chalcopyrite GaAgS₂ [I-42d]
functional: r²SCAN
bulk modulus: 68 GPa
measured: bulk modulus = 66.8 GPa

Mg5Mo4Re2O24 [P-1]
functional: r²SCAN
bulk modulus: 11 GPa

trigonal V₆PtHgBa₁₀O₂₄ [P3]
functional: r²SCAN+U
bulk modulus: 55 GPa

Lu2CrTh3O12 [P-42m]
functional: r²SCAN
bulk modulus: 172 GPa

tetragonal YLa₃Si₈ [P-4m2]
functional: r²SCAN
bulk modulus: 83 GPa

trigonal ZrSc₂N₂ [P-3m1]
functional: r²SCAN+D4
bulk modulus: 143 GPa

hexagonal Ru₃Ti₃AsP₂ [P-6]
functional: r²SCAN+rVV10
bulk modulus: 227 GPa

tetragonal Nb₂InO₆ [P4₂/mnm]
functional: r²SCAN
bulk modulus: 223 GPa

orthorhombic Rh₂Mg₂B [Cmce]
functional: r²SCAN
bulk modulus: 141 GPa

hexagonal Ti₂NaCl₉ [P6₃/m]
functional: r²SCAN+U+rVV10
bulk modulus: 17 GPa

trigonal ZrN [P-3m1]
functional: GGA-PBEsol
bulk modulus: 266 GPa
measured: ZrN (Fm-3m): bulk modulus = 248 GPa

CdZnSn2Sb4 [I-4]
functional: r²SCAN+rVV10
bulk modulus: 47 GPa

Tb3PS2 [Immm]
functional: GGA-PBEsol
bulk modulus: 101 GPa

KFe2As2 [I4/mmm]
functional: r²SCAN
bulk modulus: 36 GPa
measured: bulk modulus = 40 GPa (tetragonal ThCr2Si2-type, powder, 300 K, high-pressure synchrotron XRD)

tetragonal Fe₂Sr₃O₅Cl₂ [I4/mmm]
functional: r²SCAN+U
bulk modulus: 75 GPa

monoclinic Ga₂HgCs₄SiTe₈ [Cc]
functional: r²SCAN
bulk modulus: 17 GPa

pyrochlore Nb₂Hg₂O₇
functional: r²SCAN
bulk modulus: 168 GPa

rhombohedral GaTlO₂ [R32]
functional: r²SCAN+rVV10
bulk modulus: 76 GPa

cubic V₂TiSc [Fm-3m]
functional: GGA-PBEsol
bulk modulus: 105 GPa

tetragonal Ag₂BaSiTe₄ [I-42m]
functional: r²SCAN
bulk modulus: 35 GPa

orthorhombic BaNaH₂F [Pnma]
functional: r²SCAN
bulk modulus: 25 GPa

trigonal ScCuTe₂ [P3m1]
functional: r²SCAN
bulk modulus: 59 GPa

FeSb(P2O7)2 [Pna21]
functional: r²SCAN+U
bulk modulus: 63 GPa

monoclinic AsTe₂ [P2₁/c]
functional: r²SCAN+rVV10
bulk modulus: 20 GPa